Computed values

With DFT (PBE), we obtain for zirconium silicate (ZrSiO₄) (space group I-4m2) an E_form of -2.86 eV/atom. In experiments on ZrSiO4 (zircon, I41/amd), the formation enthalpy is -2033.4 kJ/mol. Calculations on ordered In₀.₅Ga₀.₅AlO₃ (space group Cm) with DFT (PBE) yield an E_form of -2.26 eV/atom. Calculations on Sr2HfRuO6 (space group P4/mcc) with DFT (LDA) yield an E_form of -3.00 eV/atom. With DFT (PBEsol), we obtain for Li₄Ti₂PbSiO₁₀ (space group P-4m2) an E_form of -2.39 eV/atom. With DFT (LDA), we obtain for InTaO4 (space group P-4m2) an E_form of -2.61 eV/atom. With PBE+U, we obtain for Sr3RuMnO7 (space group I4mm) an E_form of -2.51 eV/atom. Calculations on KScV₂F₁₀ (space group Pmma) with PBE+U yield an E_form of -3.50 eV/atom. Calculations on Mo4Al2CO (space group P-3m1) with DFT (PBE) (remark: doubtful: it includes the strain energy of another functional's geometry) yield an E_form of -0.28 eV/atom. With MS2, we obtain for InGa₄AlN₆ (space group P3m1) (remark: doubtful: it includes the strain energy of another functional's geometry) an E_form of -0.48 eV/atom. With DFT (PBEsol), we obtain for Ta₂Ti₃CN₄ (space group Cm) an E_form of -1.23 eV/atom. Calculations on Cs2TaNbS6 (space group Fm-3m) with PET-OMAD-S (machine-learned potential) yield an E_form of -1.07 eV/atom. With TPSS, we obtain for MgSn₃O₄ (space group P4mm) (remark: doubtful: it includes the strain energy of another functional's geometry) an E_form of -1.60 eV/atom. With DFT (PBE), we obtain for Sc₃Ru₂CoGe₃ (space group Amm2) an E_form of -0.73 eV/atom. With DFT (r2SCAN), we obtain for ordered IrGe₀.₄Si₀.₆ (space group P4/mmm) an E_form of -0.17 eV/atom. With DFT (r2SCAN), we obtain for ordered Hf₀.₅Ti₀.₅O₂ (space group I-4m2) an E_form of -3.52 eV/atom. In the lab, HfTiO4 (orthorhombic alpha-PbO2 type, disordered, Pbcn) shows a formation enthalpy of -2034 kJ/mol (powder, 298 K, oxide-melt solution calorimetry with tabulated oxide enthalpies). With DFT (r2SCAN), we obtain for Al4P3As (space group Amm2) an E_form of -0.71 eV/atom. Calculations on CuCdVF₆ (space group P-31c) with PBE+U yield an E_form of -2.49 eV/atom. Calculations on BiAlO₃ (space group Pmm2) with PBE+D3(BJ) yield an E_form of -1.90 eV/atom. With DFT (r2SCAN), we obtain for a two-dimensional (2D) nanosheet of WReS₃Se (remark: doubtful: it includes the strain energy of another functional's geometry) an E_form of -0.56 eV/atom. With r2SCAN+D3(BJ), we obtain for ordered W₀.₅Mo₀.₅SeTe (space group P-6m2) an E_form of -0.39 eV/atom. With r2SCAN+rVV10, we obtain for WReSe₂Te₂ (space group P-6m2) (remark: doubtful: it includes the strain energy of another functional's geometry) an E_form of -0.10 eV/atom. Calculations on CaBe₂As₂ (space group P-3m1) with PW91 (remark: doubtful: it includes the strain energy of another functional's geometry) yield an E_form of -0.64 eV/atom. With DFT (r2SCAN), we obtain for NaSi (space group C2/c) (remark: doubtful: it includes the strain energy of another functional's geometry) an E_form of -0.07 eV/atom. Calculations on La2Au4AgPb (space group R-3m) with PW91 yield an E_form of -0.56 eV/atom. With DFT (LDA), we obtain for TiCrO₃ (space group R3c) (remark: doubtful: it includes the strain energy of another functional's geometry) an E_form of -2.80 eV/atom. Calculations on AuAlI₄ (space group R-3m) with DFT (r2SCAN) (remark: doubtful: it includes the strain energy of another functional's geometry) yield an E_form of -0.30 eV/atom. Calculations on ordered Si₀.₁₂₅Ge₀.₈₇₅ (space group P3m1) with PET-OMAD-S (machine-learned potential) yield an E_form of 0.01 eV/atom. With DFT (PBE), we obtain for ordered Zr₀.₅Ti₀.₅Si₂ (space group F222) (remark: doubtful: it includes the strain energy of another functional's geometry) an E_form of -0.53 eV/atom. With DFT (PBEsol), we obtain for Cd₇S₄Se₃ (space group R3m) an E_form of -0.59 eV/atom. Calculations on 4H-SiC (space group P63mc) with DFT (PBEsol) yield an E_form of -0.27 eV/atom. As measured, it has a formation enthalpy of -66.6 kJ/mol (4H). With DFT (PBE), we obtain for Y₄P₂O₃ (space group P-6m2) an E_form of -2.44 eV/atom. Calculations on V₂Se₅ (space group Pmmn) with DFT (PBEsol) yield an E_form of -0.28 eV/atom.